At the vdW-DF-cx level, L12 Fe3Pt [Pm-3m] shows an average volume per atom of 12 Å³ per atom. As measured, it has a volume of 14.49 Å³/atom (diffraction).